DFT results

According to HSE06, LaYSi2 (space group #38) has an average volume per atom of 24 Å³/atom.

According to SCAN+rVV10, HgO (space group #160) has an average volume per atom of 17 Å³/atom. Experimentally, HgO (Imm2) has a volume of 16.13 Å³/atom (diffraction).

At the PBEsol level, NbTa2Mo3 (space group Cmm2) shows an average volume per atom of 16 Å³/atom.

According to HSE06, HfS2 (space group #62) has a computed direct band gap of 1.313 eV.